Computed values

HSE06@PBE run on Ca2ZnN2 in I4/mmm finished: theoretical band gap = 1.84 eV [experimental value: band gap = 1.6 eV (crystalline Ca2ZnN2, powder)]
r²SCAN0 run on PbFCl-type CaFCl, under 2 GPa finished: theoretical band gap = 8.30 eV
vdW-DF-C09 run on Ti2Ga in P63/mmc, -4.5% biaxial strain in the (0001) plane finished: theoretical band gap = 0.00 eV
HSE06@PBE run on tetragonal Li2CN2 (lithium cyanamide) in I4/mmm, +2% [001] uniaxial strain finished: theoretical band gap = 4.87 eV